When WZn12 in #204 is calculated with PET-OMat-S (machine-learned potential) (remark: without LO-TO splitting), the maximum zone-center phonon frequency (no LO-TO splitting) is 194 cm-1.
When S (orthorhombic S8, Fddd) at ambient pressure is measured, the highest zone-centre phonon is 470 cm⁻¹ (powder, Raman). We ran DFT (LDA) on S (elemental sulfur) in #139 (under 2 GPa) (remark: without LO-TO splitting) and found that its maximum zone-center phonon frequency (no LO-TO splitting) is 730 cm-1.
When Sr2CuPd3P4 in #115 is calculated with PET-OMat-S (machine-learned potential) (remark: without LO-TO splitting), the maximum zone-center phonon frequency (no LO-TO splitting) is 285 cm-1.
When WMoCo in Imm2 is calculated with DFT-HSE06 (remark: without LO-TO splitting), the maximum zone-center phonon frequency (no LO-TO splitting) is 238 cm-1.
When Ba2CoCuN in P4/mmm is calculated with DFT-HSE06 (remark: without LO-TO splitting), the maximum zone-center phonon frequency (no LO-TO splitting) is 762 cm-1.
When Co4InSn2Sb in #139 is calculated with DFT (LDA) (remark: without LO-TO splitting), the maximum zone-center phonon frequency (no LO-TO splitting) is 245 cm-1.
When Cs2SO3 in #164 is calculated with DFT-PBEsol (remark: without LO-TO splitting), the maximum zone-center phonon frequency (no LO-TO splitting) is 920 cm-1.
We ran SevenNet-l3i5 (machine-learned potential) on CuPdSn6 in R-3 (remark: without LO-TO splitting) and found that its maximum zone-center phonon frequency (no LO-TO splitting) is 171 cm-1.
We ran DFT-r2SCAN on NbFe4Co in #216 (remark: doubtful; without LO-TO splitting) and found that its maximum zone-center phonon frequency (no LO-TO splitting) is 415 cm-1.
We ran PET-OMat-S (machine-learned potential) on Bi2S2Se in Immm (remark: without LO-TO splitting) and found that its maximum zone-center phonon frequency (no LO-TO splitting) is 215 cm-1.
When CsAcTe2 in #194 is calculated with DFT-PBEsol (remark: without LO-TO splitting), the maximum zone-center phonon frequency (no LO-TO splitting) is 132 cm-1.
When Ti3VC3 in Cmcm is calculated with DFT-PBEsol (remark: without LO-TO splitting), the maximum zone-center phonon frequency (no LO-TO splitting) is 706 cm-1.
When NiCuSn2 in #11 is calculated with DFT-PBEsol (remark: without LO-TO splitting), the maximum zone-center phonon frequency (no LO-TO splitting) is 216 cm-1.
When Mn4Fe3Ni in #139 is calculated with MACE-MPA-0 (machine-learned potential) (remark: without LO-TO splitting), the maximum zone-center phonon frequency (no LO-TO splitting) is 251 cm-1.
When Pb2Cu2ZnO2S2 in #139 is calculated with MACE-MPA-0 (machine-learned potential) (remark: without LO-TO splitting), the maximum zone-center phonon frequency (no LO-TO splitting) is 487 cm-1.
When Ti2HfMoC4 in C2/m is calculated with PET-OMat-S (machine-learned potential) (remark: without LO-TO splitting), the maximum zone-center phonon frequency (no LO-TO splitting) is 709 cm-1.